Relaxed structures from a DFT study of K on Hf's site in HfS2 (P-3m1)

They can include metastable forms and reference structures, such as a clean host or a free molecule. Learned potentials proposed many of the starting structures, and made any amorphous part.

A periodic cell (Hf17KS36, charge -3), relaxed in r2SCAN+rVV10:
54
Lattice="10.8913 0 0 5.4457 9.4321 0 0 0 11.7602" pbc="T T T"
Hf 3.577 0.004 0.003
Hf 7.324 0 0.006
Hf 1.793 3.093 0
Hf 9.104 3.098 0.005
Hf 3.666 6.339 0.011
Hf 7.242 6.334 0.005
Hf 10.902 6.287 0.021
S 9.084 5.242 1.408
S 12.711 5.238 1.408
S 10.894 8.383 1.405
S 3.641 2.102 1.467
S 7.259 2.102 1.471
S 10.896 2.361 1.524
S 5.451 5.231 1.47
S 7.492 8.257 1.526
S 14.31 8.263 1.532
S 1.816 1.046 4.448
S 5.448 1.045 4.446
S 9.077 1.048 4.449
S 3.628 4.196 4.446
S 7.266 4.194 4.445
S 5.447 7.339 4.447
S 10.893 4.197 4.458
S 9.079 7.337 4.456
S 12.706 7.336 4.456
Hf 0 0 5.878
Hf 3.632 0.002 5.881
Hf 7.262 0.002 5.879
Hf 1.817 3.142 5.879
Hf 5.446 3.143 5.879
Hf 9.075 3.144 5.882
Hf 3.633 6.289 5.879
Hf 7.261 6.286 5.876
Hf 10.893 6.291 5.881
S 3.636 2.099 7.304
S 7.257 2.097 7.305
S 10.892 2.094 7.31
S 5.446 5.234 7.302
S 9.072 5.238 7.312
S 12.712 5.237 7.311
S 7.262 8.384 7.309
S 10.892 8.389 7.313
S 14.522 8.385 7.311
S 2.067 1.19 10.217
S 8.823 1.194 10.223
S 5.448 7.036 10.226
S 10.893 4.199 10.299
S 9.09 7.332 10.303
S 12.704 7.334 10.305
S 5.451 1.048 10.362
S 3.637 4.194 10.365
S 7.262 4.191 10.363
K 0.005 0.001 11.707
Hf 5.45 3.139 11.748

A periodic cell (Hf17KS36, charge -1), relaxed in r2SCAN+rVV10 with forces of up to 0.12 eV/Å left:
54
Lattice="10.8913 0 0 5.4457 9.4321 0 0 0 11.7602" pbc="T T T"
S 3.676 2.109 1.339
S 7.228 2.108 1.29
S 12.707 5.227 1.312
S 9.109 5.257 1.341
S 5.408 5.316 1.409
S 10.886 2.482 1.534
S 8.022 8.25 1.548
S 11.346 8.246 1.497
S 13.446 8.268 1.566
K 5.287 9.084 1.783
S 3.639 4.183 4.45
S 7.274 4.174 4.439
S 1.81 1.009 4.453
S 5.465 1.014 4.452
S 9.091 1.01 4.466
S 10.901 4.185 4.464
S 5.448 7.311 4.485
S 9.099 7.296 4.492
S 12.717 7.291 4.532
Hf 1.824 3.122 5.868
Hf 5.456 3.122 5.865
Hf 9.091 3.128 5.874
Hf 3.637 6.245 5.942
Hf 7.284 6.254 5.901
Hf 10.895 6.253 5.933
Hf 9.086 9.408 5.888
Hf 12.711 9.406 5.92
Hf 5.457 9.414 5.951
S 3.637 2.077 7.297
S 7.272 2.086 7.309
S 10.901 2.087 7.32
S 5.468 5.204 7.331
S 9.073 5.197 7.336
S 12.719 5.187 7.34
S 7.276 8.353 7.335
S 10.893 8.37 7.332
S 14.535 8.358 7.35
S 5.392 1.175 10.173
S 3.617 4.244 10.248
S 10.912 4.173 10.21
S 12.676 7.337 10.161
S 9.117 7.374 10.218
S 1.751 1.07 10.292
S 9.17 1.097 10.293
S 7.274 4.311 10.312
S 5.397 7.598 10.668
Hf 7.298 0.162 11.338
Hf 3.503 0.14 11.514
Hf 10.863 6.21 11.622
Hf 14.478 6.272 11.602
Hf 9.121 3.117 11.72
Hf 12.642 3.076 11.742
Hf 5.463 3.253 11.699
Hf 7.258 6.425 11.738

A periodic cell (Hf17KS36, charge +1), relaxed in r2SCAN+rVV10 with forces of up to 0.13 eV/Å left:
54
Lattice="10.8913 0 0 5.4457 9.4321 0 0 0 11.7602" pbc="T T T"
Hf 10.989 6.212 0.021
Hf 3.718 6.186 0.134
Hf 1.974 3.105 0.15
Hf 9.284 2.999 0.322
Hf 12.888 9.323 0.265
Hf 7.382 6.326 0.5
Hf 9.106 9.283 0.485
S 11.056 1.809 1.245
S 14.84 8.421 1.185
S 12.807 5.18 1.53
S 3.791 2.123 1.565
S 5.487 5.084 1.566
S 9.244 5.112 1.603
S 11.084 8.291 1.596
S 7.238 8.399 1.639
S 7.255 2.086 1.669
S 1.797 1.088 4.408
S 5.403 1.051 4.419
S 9.033 1.08 4.401
S 3.577 4.229 4.406
S 7.242 4.235 4.421
S 10.858 4.226 4.439
S 5.407 7.345 4.41
S 12.663 7.362 4.441
S 9.053 7.36 4.458
Hf 10.863 0.029 5.753
Hf 5.406 3.17 5.806
Hf 9.036 3.175 5.85
Hf 12.675 3.185 5.846
Hf 14.472 6.307 5.849
Hf 3.603 0.028 5.866
Hf 7.219 0.031 5.851
Hf 7.228 6.31 5.868
Hf 10.855 6.309 5.905
S 3.597 2.145 7.25
S 7.206 2.138 7.242
S 5.394 5.252 7.245
S 10.856 2.104 7.283
S 9.032 5.256 7.316
S 12.681 5.259 7.314
S 7.196 8.426 7.295
S 10.86 8.421 7.314
S 14.504 8.423 7.283
K 10.689 0.146 9.759
S 4.825 1.12 10.198
S 6.86 4.731 10.184
S 2.725 1.098 10.275
S 5.819 6.539 10.29
S 7.858 1.773 10.367
S 10.894 4.074 10.445
S 3.624 4.187 10.41
S 12.786 7.362 10.423
S 9.11 7.293 10.628
Hf 5.651 3.042 11.727

A periodic cell (Hf17KS36, charge -2, atomic moments summing to 0.7 μB), relaxed in r2SCAN+rVV10 with forces of up to 0.11 eV/Å left:
54
Lattice="10.8913 0 0 5.4457 9.4321 0 0 0 11.7602" pbc="T T T"
Hf 9.101 3.094 0.007
Hf 5.471 3.155 0.042
Hf 7.239 6.333 0.002
Hf 12.691 3.132 0.075
Hf 9.061 9.421 0.074
S 9.083 5.239 1.401
S 12.702 5.277 1.427
S 10.924 8.358 1.427
S 3.656 2.108 1.502
S 7.265 2.073 1.471
S 10.894 2.341 1.532
S 5.431 5.25 1.469
S 7.475 8.261 1.532
S 14.311 8.262 1.484
S 1.818 1.046 4.45
S 5.449 1.042 4.439
S 9.076 1.05 4.45
S 3.627 4.198 4.442
S 7.269 4.196 4.436
S 5.449 7.337 4.449
S 10.892 4.202 4.461
S 9.082 7.333 4.459
S 12.703 7.334 4.461
Hf 0.001 0 5.878
Hf 3.636 0.001 5.879
Hf 7.26 0.002 5.88
Hf 1.817 3.144 5.877
Hf 5.449 3.143 5.86
Hf 9.073 3.147 5.88
Hf 3.634 6.289 5.881
Hf 7.263 6.284 5.878
Hf 10.892 6.291 5.894
S 3.642 2.102 7.295
S 7.253 2.101 7.298
S 10.891 2.097 7.309
S 5.447 5.227 7.297
S 9.072 5.238 7.32
S 12.713 5.236 7.315
S 7.264 8.383 7.308
S 10.892 8.391 7.319
S 14.522 8.386 7.311
S 2.125 1.224 10.25
S 8.797 1.203 10.2
S 5.445 7.013 10.203
S 10.912 4.18 10.31
S 12.685 7.322 10.28
S 9.08 7.357 10.309
S 5.422 1.073 10.354
S 3.643 4.157 10.356
S 7.252 4.183 10.373
K 0.011 0.007 11.647
Hf 7.295 -0.001 11.722
Hf 3.65 6.317 11.722
Hf 10.876 6.276 11.742

A periodic cell (Hf17KS36, atomic moments summing to 0.7 μB), relaxed in r2SCAN+rVV10 with forces of up to 0.10 eV/Å left:
54
Lattice="10.8913 0 0 5.4457 9.4321 0 0 0 11.7602" pbc="T T T"
S 7.256 2.111 1.24
S 3.633 2.094 1.348
S 12.691 5.231 1.321
S 9.176 5.246 1.363
S 5.417 5.268 1.422
S 10.78 2.625 1.477
S 11.398 8.242 1.484
S 13.503 8.274 1.538
S 8.1 8.124 1.579
K 5.387 9.187 1.946
S 1.811 0.995 4.469
S 5.463 1.006 4.461
S 9.102 1.002 4.478
S 3.642 4.176 4.456
S 7.277 4.17 4.453
S 10.905 4.178 4.48
S 5.458 7.31 4.498
S 9.101 7.291 4.517
S 12.722 7.286 4.531
Hf 1.833 3.115 5.881
Hf 5.458 3.115 5.876
Hf 9.089 3.119 5.888
Hf 3.641 6.241 5.942
Hf 7.283 6.247 5.924
Hf 10.903 6.249 5.943
Hf 9.092 9.401 5.911
Hf 12.712 9.4 5.921
Hf 5.457 9.402 5.988
S 3.639 2.071 7.318
S 7.27 2.076 7.318
S 10.908 2.084 7.335
S 5.464 5.198 7.343
S 9.08 5.19 7.348
S 12.728 5.184 7.346
S 10.903 8.365 7.347
S 7.281 8.347 7.363
S 14.532 8.348 7.364
S 12.723 7.33 10.143
S 5.359 1.141 10.179
S 9.163 1.111 10.232
S 10.921 4.202 10.154
S 9.101 7.357 10.221
S 3.616 4.252 10.26
S 7.205 4.333 10.265
S 1.69 1.029 10.396
S 5.404 7.661 10.802
Hf 7.304 0.152 11.314
Hf 3.514 0.11 11.542
Hf 9.053 3.142 11.549
Hf 10.9 6.243 11.559
Hf 12.658 3.118 11.688
Hf 5.437 3.219 11.716
Hf 14.479 6.275 11.664
Hf 7.228 6.38 11.741

A periodic cell (Hf17KS36, charge +1), relaxed in r2SCAN+rVV10 with forces of up to 0.14 eV/Å left:
54
Lattice="10.8913 0 0 5.4457 9.4321 0 0 0 11.7602" pbc="T T T"
Hf 10.874 6.093 0.035
S 5.459 5.248 1.111
S 7.368 2.083 1.306
S 3.592 2.1 1.352
S 10.861 3.587 1.387
S 10.903 8.423 1.353
S 12.964 5.866 1.55
S 7.761 7.702 1.468
S 14.028 7.672 1.461
S 8.802 5.895 1.567
K 10.881 0.281 1.959
S 5.466 1.053 4.435
S 3.636 4.206 4.432
S 7.294 4.206 4.44
S 5.467 7.374 4.446
S 1.824 1.056 4.465
S 9.104 1.059 4.473
S 10.913 4.231 4.521
S 9.12 7.356 4.506
S 12.703 7.354 4.502
Hf 5.463 3.157 5.846
Hf 3.666 0.019 5.901
Hf 7.26 0.015 5.903
Hf 1.841 3.167 5.907
Hf 9.095 3.17 5.913
Hf 3.648 6.296 5.877
Hf 7.282 6.3 5.881
Hf 0.019 0.004 5.976
Hf 10.912 6.306 5.954
S 3.659 2.11 7.317
S 7.269 2.112 7.313
S 10.915 2.109 7.349
S 5.464 5.244 7.292
S 9.069 5.256 7.337
S 12.755 5.252 7.333
S 7.298 8.394 7.336
S 10.909 8.42 7.349
S 14.524 8.39 7.329
S 7.285 4.033 10.144
S 10.916 4.226 10.087
S 5.443 7.394 10.082
S 5.435 0.977 10.227
S 3.613 4.012 10.156
S 9.192 7.278 10.197
S 12.591 7.254 10.187
S 9.223 0.815 10.477
S 1.579 0.824 10.679
Hf 3.74 6.235 11.243
Hf 7.161 6.254 11.245
Hf 9.089 2.944 11.415
Hf 1.825 2.994 11.521
Hf 9.128 9.347 11.645
Hf 12.663 9.324 11.597
Hf 5.459 3.066 11.738

A periodic cell (Hf17KS36, atomic moments summing to 0.7 μB), relaxed in r2SCAN+rVV10 with forces of up to 0.12 eV/Å left:
54
Lattice="10.8913 0 0 5.4457 9.4321 0 0 0 11.7602" pbc="T T T"
S 7.231 2.102 1.23
S 3.603 2.078 1.33
S 9.158 5.231 1.349
S 12.678 5.221 1.302
S 5.397 5.261 1.397
S 10.756 2.648 1.479
S 8.089 8.102 1.548
S 11.394 8.225 1.477
S 13.498 8.253 1.526
K 5.372 9.201 1.809
S 1.829 0.973 4.432
S 5.475 0.976 4.428
S 9.105 0.976 4.443
S 3.65 4.144 4.428
S 7.291 4.138 4.421
S 10.917 4.154 4.457
S 5.468 7.281 4.453
S 9.117 7.261 4.482
S 12.726 7.255 4.504
Hf 5.47 3.083 5.842
Hf 1.839 3.086 5.854
Hf 9.102 3.089 5.861
Hf 3.653 6.215 5.906
Hf 7.293 6.221 5.881
Hf 10.91 6.221 5.925
Hf 5.47 9.373 5.932
Hf 9.103 9.37 5.874
Hf 12.723 9.368 5.892
S 3.65 2.04 7.285
S 7.283 2.046 7.291
S 10.917 2.047 7.302
S 5.477 5.17 7.305
S 9.083 5.162 7.318
S 12.742 5.157 7.319
S 7.288 8.32 7.321
S 10.911 8.34 7.32
S 14.55 8.323 7.327
S 10.895 4.195 10.138
S 12.7 7.325 10.127
S 5.34 1.128 10.166
S 9.156 1.081 10.245
S 3.592 4.231 10.238
S 7.188 4.304 10.248
S 9.086 7.345 10.197
S 1.647 1.02 10.387
S 5.392 7.615 10.736
Hf 7.28 0.145 11.314
Hf 3.481 0.101 11.51
Hf 9.038 3.131 11.533
Hf 10.88 6.244 11.547
Hf 14.458 6.26 11.631
Hf 12.633 3.118 11.669
Hf 5.408 3.199 11.707
Hf 7.207 6.356 11.708

A periodic cell (Hf17KS36, charge -2, atomic moments summing to 0.7 μB), relaxed in r2SCAN+rVV10:
54
Lattice="10.8913 0 0 5.4457 9.4321 0 0 0 11.7602" pbc="T T T"
K 16.299 9.392 1
S 9.104 5.244 1.319
S 12.715 5.273 1.336
S 10.936 8.349 1.338
S 3.684 2.114 1.393
S 7.288 2.076 1.379
S 5.451 5.25 1.381
S 13.98 8.052 1.536
S 10.959 2.647 1.571
S 7.782 8.146 1.576
S 1.833 1.034 4.434
S 5.471 1.037 4.436
S 9.1 1.034 4.434
S 3.651 4.183 4.438
S 7.284 4.177 4.436
S 5.466 7.33 4.436
S 10.912 4.192 4.469
S 9.107 7.316 4.466
S 12.718 7.317 4.472
Hf 1.837 3.132 5.877
Hf 5.467 3.133 5.87
Hf 9.099 3.134 5.88
Hf 3.652 6.274 5.881
Hf 7.286 6.272 5.875
Hf 10.914 6.275 5.898
Hf 5.467 9.422 5.887
Hf 9.099 9.421 5.872
Hf 12.726 9.419 5.879
S 3.652 2.083 7.304
S 7.281 2.083 7.306
S 10.913 2.082 7.309
S 5.467 5.226 7.306
S 9.085 5.22 7.315
S 12.739 5.218 7.313
S 7.282 8.371 7.304
S 10.91 8.385 7.311
S 14.546 8.373 7.307
S 10.928 4.178 10.212
S 12.706 7.321 10.184
S 9.092 7.354 10.217
S 5.45 1.072 10.263
S 3.667 4.162 10.257
S 7.302 4.198 10.302
S 1.807 1.025 10.394
S 9.135 1.02 10.391
S 5.461 7.384 10.389
Hf 7.297 0.018 11.604
Hf 3.677 6.289 11.598
Hf 3.597 0.016 11.696
Hf 1.819 3.084 11.685
Hf 9.148 3.095 11.703
Hf 5.486 3.157 11.71
Hf 10.886 6.271 11.655
Hf 7.268 6.351 11.701

A periodic cell (Hf17KS36, charge -1), relaxed in r2SCAN+rVV10 with forces of up to 0.11 eV/Å left:
54
Lattice="10.8913 0 0 5.4457 9.4321 0 0 0 11.7602" pbc="T T T"
S 3.701 2.117 1.313
S 7.258 2.103 1.26
S 12.722 5.226 1.303
S 9.134 5.251 1.319
S 5.434 5.306 1.391
S 10.903 2.454 1.486
S 8.074 8.256 1.535
S 11.36 8.259 1.472
S 13.47 8.28 1.534
K 5.331 9.059 1.858
S 1.818 0.981 4.436
S 5.476 0.987 4.433
S 9.112 0.982 4.446
S 3.653 4.164 4.434
S 7.292 4.158 4.423
S 10.913 4.162 4.441
S 5.465 7.294 4.478
S 9.111 7.275 4.475
S 12.735 7.273 4.507
Hf 1.837 3.097 5.847
Hf 5.473 3.098 5.844
Hf 9.105 3.1 5.852
Hf 3.649 6.227 5.925
Hf 7.3 6.234 5.891
Hf 10.912 6.233 5.904
Hf 9.096 9.384 5.874
Hf 12.728 9.387 5.897
Hf 5.47 9.395 5.951
S 3.652 2.057 7.276
S 7.286 2.063 7.287
S 10.916 2.071 7.306
S 5.48 5.18 7.312
S 9.093 5.17 7.314
S 12.732 5.164 7.318
S 7.29 8.332 7.328
S 14.547 8.338 7.338
S 10.91 8.35 7.309
S 5.415 1.177 10.14
S 12.7 7.336 10.141
S 9.172 1.124 10.227
S 10.935 4.182 10.188
S 3.647 4.26 10.236
S 9.139 7.373 10.196
S 1.792 1.08 10.262
S 7.291 4.337 10.289
S 5.411 7.64 10.71
Hf 7.328 0.172 11.299
Hf 3.539 0.141 11.489
Hf 10.889 6.215 11.606
Hf 14.494 6.287 11.607
Hf 1.776 3.077 11.715
Hf 9.141 3.118 11.687
Hf 5.492 3.257 11.672
Hf 7.287 6.436 11.727

A periodic cell (Hf35KS72, charge -2, atomic moments summing to 0.7 μB), relaxed in r2SCAN+rVV10:
108
Lattice="10.8913 -6.2881 -5.8801 0 12.5762 -5.8801 10.8913 6.2881 5.8801" pbc="T T T"
K 10.862 6.28 -10.686
S 10.884 -2.052 -7.376
S 9.077 1.084 -7.379
S 12.711 1.085 -7.377
S 7.251 4.195 -7.353
S 10.895 4.212 -7.363
S 5.47 7.332 -7.376
S 9.088 7.34 -7.361
S 12.696 7.337 -7.357
S 16.315 7.311 -7.381
S 3.657 10.463 -7.367
S 7.286 10.475 -7.375
S 14.482 10.482 -7.382
S 18.105 10.46 -7.419
S 14.54 4.188 -7.331
S 10.891 10.506 -7.331
Hf 16.319 9.43 -5.971
Hf 9.108 -3.15 -5.89
Hf 10.896 0.008 -5.929
Hf 9.074 3.146 -5.926
Hf 12.717 3.146 -5.92
Hf 7.256 6.296 -5.924
Hf 10.89 6.293 -5.911
Hf 14.522 6.286 -5.919
Hf 5.451 9.443 -5.922
Hf 12.699 9.445 -5.918
Hf 1.824 9.474 -5.876
Hf 9.079 9.452 -5.919
S 9.038 -0.92 -4.496
S 12.742 -0.924 -4.496
S 7.256 2.117 -4.504
S 10.89 2.13 -4.496
S 14.524 2.112 -4.487
S 5.455 5.235 -4.502
S 9.075 5.245 -4.49
S 12.704 5.247 -4.484
S 16.332 5.244 -4.484
S 3.716 8.295 -4.49
S 18.069 8.332 -4.508
S 7.286 8.376 -4.493
S 10.891 8.387 -4.484
S 14.508 8.382 -4.502
S 5.566 11.508 -4.491
S 9.086 11.532 -4.487
S 12.7 11.531 -4.485
S 16.239 11.492 -4.51
S 10.889 -3.587 -4.298
S 2.327 11.24 -4.287
S 19.398 11.204 -4.321
S 5.47 1.056 -1.477
S 9.103 1.07 -1.474
S 12.678 1.072 -1.466
S 16.288 1.069 -1.487
S 3.647 4.22 -1.48
S 7.269 4.204 -1.469
S 10.892 4.211 -1.455
S 14.508 4.204 -1.464
S 18.131 4.215 -1.476
S 9.085 7.339 -1.453
S 12.698 7.339 -1.455
S 5.475 7.361 -1.473
S 16.308 7.353 -1.479
S 7.263 10.455 -1.465
S 10.888 10.474 -1.461
S 14.515 10.458 -1.48
S 9.066 13.58 -1.486
S 12.709 13.611 -1.47
S 19.966 1.05 -1.315
S 1.822 1.056 -1.314
S 10.891 16.779 -1.302
Hf 7.246 0.005 -0.066
Hf 14.517 0.005 -0.058
Hf 18.152 0.013 -0.106
Hf 3.621 6.279 -0.069
Hf 18.163 6.287 -0.078
Hf 7.258 12.579 -0.055
Hf 14.521 12.596 -0.075
Hf 9.084 15.723 -0.109
Hf 3.589 -0.008 -0.019
Hf 10.882 0.018 -0.02
Hf 1.785 3.119 -0.029
Hf 5.425 3.138 -0.047
Hf 9.068 3.148 -0.032
Hf 12.704 3.151 -0.022
Hf 16.348 3.159 -0.033
Hf 7.256 6.287 -0.031
Hf 10.89 6.294 -0.006
Hf 14.523 6.292 -0.03
Hf 5.451 9.424 -0.018
Hf 9.077 9.439 -0.02
Hf 12.705 9.443 -0.03
Hf 16.323 9.431 -0.036
Hf 10.905 12.591 -0.031
S 3.659 2.12 1.415
S 7.264 2.099 1.384
S 10.886 2.113 1.414
S 14.516 2.097 1.39
S 18.117 2.095 1.394
S 9.073 5.244 1.41
S 12.71 5.248 1.416
S 5.444 5.251 1.383
S 16.343 5.259 1.389
S 7.267 8.38 1.417
S 10.894 8.392 1.417
S 14.517 8.388 1.408
S 9.067 11.533 1.392
S 12.72 11.532 1.391
S 10.865 14.65 1.4

A periodic cell (Hf35KS72, charge -3), relaxed in r2SCAN+rVV10:
108
Lattice="10.8913 -6.2881 -5.8801 0 12.5762 -5.8801 10.8913 6.2881 5.8801" pbc="T T T"
S 10.892 -2.052 -7.327
S 9.072 1.065 -7.312
S 12.713 1.065 -7.312
S 7.259 4.19 -7.307
S 10.893 4.193 -7.315
S 14.527 4.191 -7.306
S 5.459 7.324 -7.311
S 9.078 7.336 -7.315
S 12.708 7.336 -7.315
S 16.327 7.324 -7.311
S 3.669 10.458 -7.323
S 7.28 10.476 -7.311
S 10.893 10.483 -7.306
S 14.506 10.476 -7.31
S 18.116 10.458 -7.323
Hf 9.09 -3.169 -5.876
Hf 7.267 -0.009 -5.871
Hf 10.893 -0.009 -5.873
Hf 14.518 -0.009 -5.871
Hf 5.447 3.144 -5.873
Hf 9.074 3.141 -5.879
Hf 12.711 3.141 -5.879
Hf 16.339 3.144 -5.873
Hf 3.627 6.297 -5.87
Hf 7.259 6.286 -5.879
Hf 10.893 6.287 -5.894
Hf 14.527 6.286 -5.879
Hf 18.159 6.297 -5.87
Hf 5.441 9.436 -5.871
Hf 9.078 9.435 -5.878
Hf 12.708 9.436 -5.878
Hf 16.345 9.436 -5.871
Hf 1.803 9.456 -5.87
Hf 19.983 9.456 -5.869
Hf 3.604 12.577 -5.873
Hf 7.252 12.576 -5.87
Hf 10.893 12.576 -5.873
Hf 14.533 12.577 -5.87
Hf 18.182 12.577 -5.873
S 10.893 -3.875 -4.385
S 9.056 -0.976 -4.443
S 12.73 -0.976 -4.443
S 7.262 2.117 -4.441
S 10.893 2.117 -4.446
S 14.524 2.118 -4.441
S 5.466 5.227 -4.441
S 9.086 5.244 -4.448
S 12.7 5.244 -4.448
S 16.319 5.228 -4.441
S 3.684 8.327 -4.441
S 18.101 8.327 -4.441
S 7.281 8.372 -4.444
S 10.893 8.374 -4.447
S 14.504 8.372 -4.444
S 2.087 11.373 -4.381
S 19.699 11.373 -4.381
S 5.521 11.511 -4.442
S 9.097 11.518 -4.44
S 12.689 11.518 -4.44
S 16.265 11.511 -4.441
S 2.125 1.225 -1.507
S 19.661 1.225 -1.507
S 10.893 16.407 -1.503
S 5.527 1.067 -1.422
S 9.096 1.058 -1.424
S 12.69 1.057 -1.424
S 16.259 1.067 -1.422
S 7.282 4.204 -1.42
S 10.893 4.202 -1.418
S 14.503 4.204 -1.42
S 3.689 4.253 -1.423
S 18.097 4.253 -1.423
S 5.465 7.347 -1.423
S 9.085 7.333 -1.417
S 12.701 7.333 -1.417
S 16.32 7.347 -1.423
S 7.262 10.46 -1.424
S 10.893 10.458 -1.419
S 14.524 10.46 -1.423
S 9.054 13.545 -1.421
S 12.732 13.545 -1.421
Hf 1.804 3.119 0.004
Hf 5.442 3.141 0.007
Hf 9.078 3.14 0.014
Hf 12.707 3.14 0.013
Hf 16.343 3.141 0.007
Hf 7.259 6.291 0.015
Hf 10.893 6.289 0.026
Hf 14.527 6.29 0.015
Hf 9.074 9.435 0.015
Hf 12.712 9.435 0.015
Hf 10.893 12.583 0.008
S 7.281 2.101 1.448
S 10.893 2.092 1.439
S 14.504 2.101 1.449
S 9.08 5.241 1.449
S 12.706 5.241 1.449
S 5.46 5.253 1.449
S 16.325 5.253 1.449
S 7.258 8.386 1.44
S 14.528 8.386 1.44
S 9.072 11.509 1.45
S 12.714 11.509 1.449
S 3.67 2.118 1.459
S 18.115 2.118 1.46
S 10.893 8.381 1.45
S 10.893 14.627 1.463
K 10.893 6.287 5.818

A periodic cell (Hf35KS72, charge -1), relaxed in r2SCAN+rVV10:
108
Lattice="10.8913 -6.2881 -5.8801 0 12.5762 -5.8801 10.8913 6.2881 5.8801" pbc="T T T"
K 10.522 6.085 -9.828
S 18.116 10.442 -7.514
S 10.908 -2.016 -7.392
S 12.707 1.098 -7.356
S 16.325 7.237 -7.435
S 7.296 10.482 -7.353
S 9.092 1.13 -7.329
S 10.881 4.234 -7.274
S 14.522 4.191 -7.336
S 5.484 7.35 -7.329
S 9.089 7.349 -7.281
S 12.685 7.35 -7.314
S 3.624 10.478 -7.349
S 10.912 10.529 -7.296
S 14.547 10.533 -7.342
S 7.271 4.216 -7.241
Hf 16.362 9.305 -6.098
Hf 9.155 -3.141 -5.933
Hf 10.91 0.004 -5.897
Hf 12.729 3.134 -5.889
Hf 5.44 3.179 -5.853
Hf 14.516 6.253 -5.907
Hf 5.426 9.481 -5.9
Hf 9.081 9.474 -5.888
Hf 12.731 9.462 -5.902
Hf 9.069 3.155 -5.817
Hf 7.239 6.317 -5.826
Hf 10.896 6.317 -5.8
Hf 1.752 9.576 -5.843
Hf 10.856 12.606 -5.844
S 18.081 8.281 -4.567
S 9.051 -0.958 -4.494
S 12.75 -0.951 -4.489
S 14.547 2.112 -4.487
S 16.346 5.23 -4.502
S 3.677 8.373 -4.468
S 7.281 8.427 -4.454
S 14.573 8.406 -4.533
S 16.724 11.349 -4.456
S 5.544 11.545 -4.487
S 12.818 11.587 -4.489
S 10.903 -3.714 -4.368
S 7.248 2.109 -4.436
S 10.918 2.127 -4.445
S 5.428 5.275 -4.438
S 9.086 5.275 -4.4
S 12.734 5.255 -4.439
S 10.925 8.443 -4.44
S 18.797 11.358 -4.372
S 9.101 11.557 -4.448
S 2.249 11.369 -4.301
S 16.225 1.139 -1.613
S 5.491 1.069 -1.489
S 12.676 1.12 -1.487
S 20.071 1.122 -1.475
S 3.663 4.233 -1.494
S 7.299 4.207 -1.474
S 14.489 4.255 -1.469
S 18.151 4.279 -1.51
S 9.109 7.348 -1.466
S 5.474 7.351 -1.49
S 12.709 7.374 -1.452
S 16.327 7.406 -1.455
S 7.278 10.439 -1.503
S 10.905 10.525 -1.458
S 9.082 13.609 -1.506
S 1.864 1.09 -1.401
S 9.145 1.075 -1.448
S 10.92 4.22 -1.439
S 14.542 10.507 -1.445
S 12.691 13.679 -1.425
S 10.793 16.933 -1.176
Hf 18.183 0.167 -0.488
Hf 14.414 0.136 -0.178
Hf 9.032 15.678 -0.153
Hf 7.228 0.021 -0.063
Hf 1.794 3.093 -0.068
Hf 5.434 3.152 -0.064
Hf 16.372 3.235 -0.098
Hf 3.622 6.27 -0.064
Hf 7.263 6.295 -0.05
Hf 18.184 6.316 -0.064
Hf 5.455 9.409 -0.051
Hf 7.276 12.519 -0.077
Hf 3.559 0.037 -0.05
Hf 9.08 3.173 -0.013
Hf 12.71 3.24 0.03
Hf 10.895 6.331 -0.004
Hf 14.545 6.345 -0.032
Hf 9.095 9.449 -0.039
Hf 12.723 9.477 -0.03
Hf 10.917 12.616 0.001
Hf 14.51 12.655 -0.039
S 18.125 2.072 1.247
S 3.663 2.144 1.4
S 7.273 2.114 1.382
S 10.912 2.14 1.439
S 14.568 2.09 1.357
S 5.461 5.26 1.374
S 9.086 5.271 1.408
S 12.729 5.288 1.439
S 16.348 5.261 1.383
S 7.278 8.394 1.387
S 10.904 8.419 1.409
S 14.507 8.413 1.431
S 9.069 11.532 1.394
S 12.708 11.568 1.415
S 10.789 14.713 1.424
